Simulation summary

## Sr2WO5 (space group C2/m)
PBEsol results
theoretical smallest direct gap: 2.839 eV
lab value: Sr2WO5 (Pna21): band gap 4.0 eV (powder, UV-vis diffuse reflectance)

## Ga3AlB2N6 (space group Amm2)
r2SCAN results
theoretical smallest direct gap: 2.375 eV

## Al3SbAs2 (space group P3m1)
HSE06@PBE results
theoretical smallest direct gap: 1.238 eV

## β-Ga2O3, +1.5% (001) biaxial strain
PBE0@PBE results
theoretical smallest direct gap: 4.505 eV
lab value: unstrained Ga2O3 (β, C2/m): smallest direct gap 4.9 eV (ARPES)

## SnSSe, ultrathin sheet
HSE06 results
theoretical smallest direct gap: 1.202 eV

## LiNaTa2O6 (space group P4/mmm)
HSE06@PBE results
theoretical smallest direct gap: 4.190 eV

## SiO2 (space group P6222), +0.5% uniaxial strain along [0001]
PBE0@PBE results
theoretical smallest direct gap: 8.306 eV
lab value: unstrained SiO2 (P42/mnm): optical gap 8.75 eV (single crystal, 290 K, optical absorption threshold)

## MgZnF4 (space group Cmmm), applied [010]–[001] shear of +4.5%
PBE+D3(BJ) results
theoretical smallest direct gap: 4.880 eV